- Cu3Au-type VIr3: DFT (r2SCAN) volume 13.8 Å^3/atom [lab value: volume 13.83 Å³/atom (diffraction)]
- rutile-type ZrO2, 4 GPa: hybrid DFT (HSE06) computed VBM–CBM gap 5.22 eV [lab value: ZrO2 (phase not stated) at ambient pressure: band gap 5.8 eV]
- Nb [Fddd], at 9 GPa: GAM volume 17.7 Å^3/atom [lab value: Nb (Im-3m) at ambient pressure: volume 17.98 Å³/atom (diffraction)]
- AgIn2 [Fm-3m], constrained to the CuIn2 lattice: DFT (r2SCAN) computed VBM–CBM gap 0.00 eV [lab value: unstrained AgIn2 (C16, I4/mcm): band gap 0 eV (a metal, no gap)]
- HfTiNb2Ge2 [I4mm]: hybrid DFT (HSE06) volume 17.6 Å^3/atom
- SrAl2 [P6/mmm]: DFT (LDA) mean density of states in a window of roughly ±0.2 eV centred on EF 0.525 states/eV per atom, average electron speed at the Fermi level 6.319 10⁵ m/s
- YScO2 [R-3m], 12 GPa: DFT (r2SCAN) volume 15.3 Å^3/atom
- Zr2Ir2BiSb [P-4m2]: hybrid DFT (HSE06) (remark: without LO-TO splitting) maximum zone-center phonon frequency (no LO-TO splitting) 232 cm-1
- CdAl4P4Te [R3m], +2% strain applied along the [11-20] axis: DFT (r2SCAN) (remark: without LO-TO splitting) maximum zone-center phonon frequency (no LO-TO splitting) 450 cm-1
- NiZnGe [P4/nmm]: DFT (r2SCAN) ρ(300 K) 14.9 uOhm cm
- PdO2F [C2221]: SevenNet-0 (machine-learned potential) ΔEf -0.52 eV per atom
- LuScAs2O8 [I-4m2], shear strain of +4.5% between the [001] and [100] directions: DFT (LDA) total energy per atom referenced to zero strain 5.840 meV/atom, shear component of the stress tensor 3.511 GPa